Calculated properties

* GaSb, (110)-oriented slab, ≈9-Å-thick layer: DFT-PBE calculated energy band gap 0.38 eV
* beta-N<sub>4</sub>Si<sub>3</sub>: PBE+D3(BJ) calculated energy band gap 4.21 eV; vs measured: N4Si3 (amorphous): band gap = 5.0 eV (approximate value)
* LaAgO2 [R-3m], (11-20) surface, 5.8 Å film: HSE06@PBE calculated energy band gap 3.48 eV
* trigonal ordered Ga<sub>0.5</sub>Al<sub>0.5</sub>N(11-20) surface [P3m1], film thickness 6.3 Å: HSE06@PBE calculated energy band gap 3.40 eV
* rhombohedral ordered In<sub>0.5</sub>Al<sub>0.5</sub>Sb(11-20) surface [R3m], film thickness 4.4 Å: DFT-PBEsol calculated energy band gap 1.27 eV
* beta-Si<sub>2</sub>W(11-20) surface, film thickness 7.6 Å: HSEsol calculated energy band gap 0.00 eV; vs measured: Si2W (hexagonal, P6222): band gap = 0.4 eV (film, from temperature dependence of resistivity, resistivity versus temperature)
* cubic CuNiSi [F-43m]: revPBE calculated energy band gap 0.00 eV
* rhombohedral ordered Hg<sub>0.4</sub>Zn<sub>0.6</sub>S [R3m]: rev-vdW-DF2 calculated energy band gap 0.31 eV
* orthorhombic ordered NiGe<sub>0.5</sub>Si<sub>0.5</sub>(010) surface [Pmc2<sub>1</sub>], film thickness 11.2 Å: DFT-PBEsol calculated energy band gap 0.00 eV
* LaAu2Sn [Fm-3m], (110) surface, 7.7 Å film: DFT-PBE calculated energy band gap 0.00 eV
* ZrTiO4 [I-4m2], (100) surface, 7.8 Å film: DFT-PBE calculated energy band gap 2.93 eV; vs measured: bulk ZrTiO4 (alloy, Pbcn): band gap = 3.65 eV (diffuse reflectance at room temperature)
* φ-AgIn2 [I4/mcm], (101) surface, 11.2 Å film: WC calculated energy band gap 0.00 eV; vs measured: bulk AgIn2 (C16, I4/mcm): band gap = 0 eV (a metal, no gap)
* w-BN(10-10) surface, film thickness 13.3 Å: PBE0@PBE calculated energy band gap 6.04 eV; vs measured: bulk BN (hexagonal, P63/mmc): band gap = 6.4 eV (approximate)
* NaH [Fm-3m], (001) surface, 21.6 Å film: DFT-PBEsol calculated energy band gap 3.25 eV
* cubic Tc(001) surface [Fm-3m], film thickness 3.9 Å: DFT (LDA) calculated energy band gap 0.00 eV; vs measured: bulk Tc (phase not stated): band gap = 0 eV (metallic, no gap)
* rhombohedral CHfNTa(11-20) surface [R3m], film thickness 9.5 Å: rev-vdW-DF2 calculated energy band gap 0.00 eV
* hexagonal ordered In<sub>0.5</sub>Ga<sub>0.5</sub>Se [P6<sub>3</sub>mc], freestanding sheet, 2-layer-thick film: PBE+D3(BJ) calculated energy band gap 1.09 eV
* monoclinic AlGa<sub>2</sub>InP<sub>4</sub> [Cm]: PBE0@PBE calculated energy band gap 2.84 eV
* rock-salt OZn [Fm-3m]: HSE06@PBE calculated energy band gap 2.42 eV; vs measured: OZn (hexagonal): band gap = 3.3 eV (4 K, direct)
* rhombohedral BiSbSe<sub>2</sub>Te [R3m], freestanding sheet, 2-layer-thick film: HSE06@PBE calculated energy band gap 0.94 eV; vs measured: bulk BiSbSe2Te (tetradymite solid solution, R-3m): band gap = 0.3 eV (77 K, scanning tunneling spectroscopy)
* monoclinic Ag<sub>2</sub>Ni<sub>3</sub>Sn<sub>2</sub>(010) surface [Cm], film thickness 4.0 Å: DFT-r2SCAN calculated energy band gap 0.00 eV
* orthorhombic Ge<sub>3</sub>Si<sub>2</sub>Sn [Imm2]: GLLB-SC calculated energy band gap 0.53 eV
* YSc2AlO6 [R3]: DFT (LDA) calculated energy band gap 4.41 eV
* monoclinic AgAsO<sub>2</sub>(001) surface [C2], film thickness 12.6 Å: DFT-PBEsol calculated energy band gap 2.23 eV